When In2Ga3P5 in Cm is calculated with GGA-PBE, the hole mass (harmonic mean over directions) is 0.169 m_e.
When B1 ZrC is calculated with GGA-PBEsol, the volume is 12.7 Å³ per atom. Experimentally, it has a volume of 12.98 Å³/atom (298 K, diffraction).
When a W atom occupying a Zr lattice site in HfZr2TiN4 in P4/mmm (12.5% W substitution) is calculated with r²SCAN, the lattice constant a is 4.481 Å, the lattice constant c is 4.480 Å, the mean distance from the doped site to its 6 nearest neighbours is 2.230 Å and the change in volume per atom is -1.267 %.
When the (10-10) surface of hcp Cd in P63/mmc (10.2 Å film) is calculated with GGA-PBEsol, the mean distance to the nearest neighbour is 2.926 Å, the distance between the film's outermost nuclei is 8.008 Å and the shortest distance between two atoms is 2.926 Å.
We ran GGA-PBEsol on the SrNi2Ge2(101) surface in I4/mmm (7.7 Å thick) and found that its work function is 4.32 eV.
We ran WC on Ga3AlN4 in Cm and found that its theoretical band gap is 2.26 eV. Measurements on Ga3AlN4 (alloy, P63mc) find a band gap of 3.95 eV (film, 106 nm, 300 K, spectroscopic ellipsometry).
We ran rSCAN on alpha-YC2 and found that its density of states within about 0.4 eV of the Fermi level is 0.258 states/eV per atom.
We ran PBE+D3(BJ) on TiS2 in P-3m1 and found that its mean Fermi velocity is 3.351 10⁵ m/s.
When a neutral Zn-on-Sb antisite defect (site 3 of 4) in Fe2ZnHgSb4 in P-3m1 (supercell size: 48 atoms) is calculated with GGA-PBEsol, the density of states within about 0.4 eV of the Fermi level is 0.808 states/eV per atom, the spin polarisation near the Fermi level is -45.13 %, the net spin moment of the cell is 14.2 μB and the largest spin moment on one atom is 1.298 μB.
We ran GGA-PBEsol on the ZrSiC2(11-20) surface in R3m (6.6 Å thick) and found that its ionization energy is 3.65 eV.
When NaInTe2 in I4/mcm is calculated with PET-OMAD-S (machine-learned potential), the volume is 30.0 Å³ per atom. As measured, it has a volume of 31.53 Å³/atom (diffraction).
When a neutral vacancy on the B sublattice (site 1 of 3) in hP12-WB2 in P63/mmc (48-atom host supercell, B-rich regime) is calculated with GGA-PBEsol, the formation energy is 2.67 eV.
We ran PBE+D3(BJ) on the (100) surface of CuSbS2 in Pnma (15.0 Å film) (remark: doubtful: it includes the strain energy of another functional's geometry) and found that its surface energy is 0.69 J/m².
When the InGaPAs(010) surface in Cm (4.1 Å thick) is calculated with GGA-PBE, the mean distance to the nearest neighbour is 2.400 Å, the distance between the film's outermost nuclei is 3.315 Å and the shortest distance between two atoms is 2.316 Å.
When Nb substituting for Ta in GaTa4Se8 in F-43m (25% Nb) is calculated with GGA-PBEsol (remark: doubtful), the density of states within about 0.4 eV of the Fermi level is 0.402 states/eV per atom.
We ran GGA-PBE on In2Al3P2As3 in R3m and found that its theoretical smallest direct gap is 1.109 eV.